Compound & Symmetry & Case & lab value & Method & Remark & Result \\
\hline
ordered Al$_{0.8}$Ga$_{0.2}$P$_{0.8}$As$_{0.2}$ & Imm2 & - & - & GFN1-xTB (tight binding) & without LO-TO splitting & maximum zone-center phonon frequency (no LO-TO splitting) 413 cm-1 \\
CaMn$_{2}$As$_{2}$ & P$\bar{3}$m1 & - & - & rev-vdW-DF2 & not the ground state & magnetic moment per atom 1.74 μ_B/atom \\
ScSe & P63/mmc & on the lattice of ScTe & - & HSE & - & computed band-gap energy 0.00 eV \\
ZrTiHfN$_{3}$ & Imm2 & lattice parameters set to ZrTiNbN$_{3}$ values & - & r²SCAN & - & electronic density of states near the Fermi level (within about 0.2 eV) 0.372 states/eV per atom; isotropically averaged Drude plasma energy 7.543 eV; orientation-averaged ρλ product 7.163 10⁻¹⁶ Ω m² \\
ordered LiMg$_{0.5}$Zn$_{0.5}$ & Fm$\bar{3}$m & - & - & GGA-PBEsol & - & computed band-gap energy 0.00 eV \\
TaTiCo$_{6}$ & P4/mmm & - & - & GGA-PBEsol & without LO-TO splitting & maximum zone-center phonon frequency (no LO-TO splitting) 286 cm-1 \\
Co$_{6}$SiGe$_{2}$ & P$\bar{6}$2m & - & - & r²SCAN & doubtful & lowest zone-center optical phonon frequency (negative if imaginary) -190.4 cm-1 \\
SeO2 & Fdd2 & - & - & TASK & - & computed band-gap energy 3.54 eV \\
Ru$_{3}$LiSi$_{2}$ & P4/mmm & - & - & GGA-PBEsol & - & elastic tensor component C$_{33}$ 222.3 GPa; elastic tensor component C$_{44}$ 89.55 GPa; isotropically averaged Drude plasma energy 6.745 eV; unscreened plasma energy in the basal plane 7.537 eV; ω$_{p}$ ∥ c 4.783 eV; orientation-averaged ρλ product 6.876 10⁻¹⁶ Ω m² \\
SrCuGe & P6$_{3}$/mmc & +1.6% isotropic strain within the (11$\bar{2}$0) plane & - & PET-MAD-S 1.6 (machine-learned potential) & without LO-TO splitting & maximum zone-center phonon frequency (no LO-TO splitting) 207 cm-1 \\
CoPtCu$_{10}$ & C2/m & P = 3 GPa & - & GGA-PBEsol & - & electronic density of states near the Fermi level (within about 0.4 eV) 0.576 states/eV per atom; spin polarisation in the vicinity of the Fermi level -42.37 %; largest local magnetic moment (spin contribution) 1.311 μB \\
ordered Sc$_{0.25}$In$_{0.5}$Al$_{0.25}$N & Cmmm & - & - & GGA-PBEsol & - & lowest zone-center optical phonon frequency (negative if imaginary) 101.0 cm-1 \\
BaZrV$_{2}$O$_{8}$ & P$\bar{3}$m1 & - & - & PBEsol+U & - & elastic tensor component C$_{33}$ 99.76 GPa; elastic tensor component C$_{44}$ 24.00 GPa; Voigt-Reuss-Hill Poisson ratio ν$_{VRH}$ 0.329; longitudinal acoustic velocity (polycrystalline average) 5.227 km s⁻¹; S-wave velocity of the polycrystalline material 2.639 km s⁻¹; θ$_{D}$ from elastic constants 346.1 K \\
CaIrAs & P-6m2 & - & - & SevenNet-l3i5 (machine-learned potential) & - & incompressibility 73 GPa \\
Ta$_{3}$Ti$_{3}$CN$_{2}$ & P3m1 & - & - & r²SCAN & - & ρ$_{ab}$ (phonon-limited, 300 K) 47.85 μΩ-cm; ρ$_{ph}$(300 K) along c 67.85 μΩ-cm; electron-phonon coupling strength λ 0.291; electron mean free path at 300 K 5.677 nm \\
ordered Nb$_{0.25}$Ta$_{0.75}$ & Immm & P = 8 GPa & - & BLYP & - & electronic density of states near the Fermi level (within about 0.2 eV) 1.402 states/eV per atom; average Fermi velocity 4.512 10⁵ m/s \\
Ti$_{2}$ZnGe & I4/mmm & - & - & GGA-PBEsol & - & electronic density of states near the Fermi level (within about 0.2 eV) 0.696 states/eV per atom; average Fermi velocity 3.433 10⁵ m/s; Hill shear modulus 70.87 GPa; polycrystalline Young's modulus (Hill) 180.5 GPa; elastic tensor component C$_{11}$ 189.8 GPa; elastic tensor component C$_{12}$ 101.0 GPa \\
HfPdAgIn & F$\bar{4}$3m & - & - & HSE & - & formation enthalpy -0.48 eV per atom \\
Be$_{2}$CuScTe$_{4}$ & I$\bar{4}$2m & - & - & HSE & - & computed band-gap energy 2.01 eV \\
Ca$_{2}$SiTe$_{4}$ & I$\bar{4}$2m & - & - & LDA & - & mean atomic volume 36.4 A^3/atom \\
Ti$_{2}$Ni & I4/mcm & - & Ti2Ni (Fd-3m): volume 14.94 Å³/atom (diffraction) & r2SCAN+SOC & - & mean atomic volume 14.7 A^3/atom \\
cadmium pyroarsenate & C2/c & - & - & HSE & doubtful & computed band-gap energy 3.72 eV \\
MgHgZn2S4 & P-4m2 & - & - & GGA-PBEsol & - & computed band-gap energy 1.29 eV \\
TiV$_{2}$TaC$_{4}$ & Pmm2 & - & - & HSE & - & computed band-gap energy 0.00 eV \\